Computed values

Task: estimate the HSE06@PBE result for rhombohedral InGaO3 (R32, no. 155).
Answer: calculated band-gap energy 3.22 eV
Measurements on InGaO3 (β-Ga2O3 type, C2/m) find a band gap of 3.3 eV (approximate).

Task: estimate the PBE+D3(BJ) result for rhombohedral HgPCl (R3m, no. 160).
Answer: formation energy from the elements -0.12 eV/atom

Q: What does PBE give for zinc blende cadmium(II) selenide (F-43m, no. 216)?
A: The volume per atom is 29.4 Å^3/atom.
In experiments on CdSe (P63mc), the volume is 28.05 Å³/atom (diffraction).

Q: What does PBEsol give for NiAs-type vanadium monophosphide?
A: The density is 5.279 g/cm^3, the mean nearest-neighbor separation is 2.370 Å, the a is 3.085 Å, the length of lattice vector c is 6.254 Å and the mean P-site bond distance (CN = 6) is 2.370 Å.
As measured, it has a density of 4.7 g/cm³ (hexagonal) and a = 3.18, c = 6.22 Å (powder X-ray diffraction).

Task: estimate the r2SCAN result for YSc2InN4 (P2/m).
Answer: average electron effective mass 0.33 m_0

Q: What does r2SCAN+rVV10 give for hexagonal molybdenum monoarsenide (P63/mmc, no. 194) (remark: doubtful: it includes the strain energy of another functional's geometry)?
A: The formation energy from the elements is -0.27 eV/atom.

Task: estimate the GFN1-xTB (tight binding) result for rhombohedral Ge9Si5 (R3m, no. 160) (+0.8% biaxial strain parallel to (0001)).
Answer: calculated Eg (direct) 0.616 eV

Q: What does MACE-MPA-0 (machine-learned potential) give for orthorhombic Li2Ta2P3Cl3 (Amm2, no. 38) (remark: doubtful: it relaxed to a cell whose proportions differ from the given one's by over 8%)?
A: The formation energy from the elements is -0.65 eV/atom.

Q: What does PET-OMat-S (machine-learned potential) give for monoclinic FeRuCo2Ni2 (Pm, no. 6) (under uniaxial strain of -1% in the [010] direction)?
A: The volume per atom is 11.4 Å^3/atom.

Q: What does PET-OMat-S (machine-learned potential) give for cubic barium zirconium oxide (under uniaxial strain of +1% in the [111] direction)?
A: The volume per atom is 15.3 Å^3/atom.
In the lab, unstrained BaZrO3 (Pm-3m) shows a volume of 14.73 Å³/atom (diffraction).

Q: What does r2SCAN+rVV10 give for SnGeSb2Te5 (R3m) (-3.6% biaxial strain in the (0001) plane)?
A: The elastic strain energy is 20.03 meV per atom and the average in-plane normal stress (+ tensile, − compressive) is -2.699 GPa.

Q: What does PBE give for trigonal zinc silicon diphosphide (P3m1, no. 156)?
A: The volume per atom is 19.7 Å^3/atom.

Q: What does LAK give for hexagonal HfTiB4 (P6/mmm, no. 191) (under uniaxial strain of +2.4% in the [0001] direction)?
A: The electronic DOS in a window of about ±0.2 eV centered on the Fermi energy is 0.112 states/eV per atom, the elastic strain energy is 7.262 meV per atom and the tension-positive uniaxial stress is 10.05 GPa.

Task: estimate the PBE result for orthorhombic Nb2CN (Imma, no. 74) (under uniaxial strain of +1% in the [100] direction) (remark: doubtful).
Answer: electronic DOS in a window of about ±0.4 eV centered on the Fermi energy 0.442 states/eV per atom

Task: estimate the LDA result for tetragonal Ge2ZrTiO6 (I4mm, no. 107).
Answer: frequency of the lowest Γ-point optical mode (negative values denote imaginary frequencies) -192.4 1/cm, average high-frequency dielectric constant 6.321, static refractive index n(0) averaged over directions 2.514 and optical birefringence (extraordinary minus ordinary) -0.054

Q: What does r2SCAN give for hexagonal Sn3C2Ge (P63mc, no. 186) (remark: doubtful: it includes the strain energy of another functional's geometry)?
A: The formation energy from the elements is 0.71 eV/atom.

Task: estimate the PET-OMAD-S (machine-learned potential) result for rhombohedral Si2VMo2N5 (R3m, no. 160) (under uniaxial strain of -0.75% in the [0001] direction).
Answer: volume per atom 8.7 Å^3/atom

Task: estimate the PBEsol result for tetragonal NaBiRu2O6 (P4mm, no. 99) (remark: doubtful).
Answer: largest on-site spin moment 0.000 Bohr magnetons

Task: estimate the HSE06@PBE result for orthorhombic Sr2OCl2 (Cmmm, no. 65).
Answer: calculated band-gap energy 5.07 eV

Task: estimate the PET-MAD-S 1.6 (machine-learned potential) result for alumotantite (aluminum orthotantalate) (+1% biaxial strain parallel to (001)).
Answer: volume per atom 10.1 Å^3/atom
When unstrained AlTaO4 (Pbcn) is measured, the volume is 10.06 Å³/atom (diffraction).

Task: estimate the PBE result for monoclinic Er3FeSi3 (C2/m, no. 12).
Answer: volume per atom 19.1 Å^3/atom

Q: What does LDA (VWN) give for cubic KBiTi2O6 (Fm-3m, no. 225)?
A: The calculated band-gap energy is 1.41 eV.
Experimentally, K0.5Bi0.5TiO3 (alloy, P4mm) has an optical gap of 3.01 eV (ceramic, direct, (αhν)^2 plot, UV-visible Tauc plot).

Task: estimate the LDA result for AuGaCl4 (C2/m).
Answer: average electron effective mass 0.46 m_0

Task: estimate the PBE result for NaCuF2 (P4/mmm).
Answer: mean Fermi speed 1.796 10⁵ m/s

Q: What does AM05 give for cubic SrZrO3 (Pm-3m)?
A: The volume per atom is 14.2 Å^3/atom.
Measurements on SrZrO3 (Pnma) find a volume of 13.79 Å³/atom (diffraction).

Task: estimate the PBEsol result for CaCl2 (Fm-3m) (+3.38% shear strain between [110] and [001]).
Answer: elastic strain energy 0.591 meV per atom and τ 0.230 GPa

Q: What does r2SCAN give for stannite Cu2ZnGeTe4 (+2% biaxial strain parallel to (100), zero out-of-plane strain)?
A: The elastic strain energy is 7.387 meV per atom and the average in-plane normal stress (+ tensile, − compressive) is 2.151 GPa.

Task: estimate the PBEsol result for tetragonal SrMnPb2 (P4/nmm, no. 129).
Answer: electronic DOS in a window of about ±0.2 eV centered on the Fermi energy 0.718 states/eV per atom and largest on-site spin moment 3.554 Bohr magnetons

Task: estimate the LDA result for trigonal HgZnTe2 (P3m1, no. 156).
Answer: density 7.131 g/cm^3, mean nearest-neighbor separation 2.673 Å, a 4.402 Å, length of lattice vector c 36.16 Å and mean Te-site bond distance (CN = 4) 2.704 Å

Q: What does HSEsol give for monoclinic GeSiO4 (P21, no. 4) (uniaxial [100] strain of +1.5%, laterally clamped)?
A: The calculated Eg (direct) is 6.433 eV.

Task: estimate the r2SCAN+rVV10 result for orthorhombic Ta5AlC6 (Pmmm, no. 47).
Answer: electronic DOS in a window of about ±0.4 eV centered on the Fermi energy 0.261 states/eV per atom

Task: estimate the r2SCAN result for orthorhombic KBiHf2O6 (Amm2, no. 38) (under 10 GPa).
Answer: volume per atom 13.2 Å^3/atom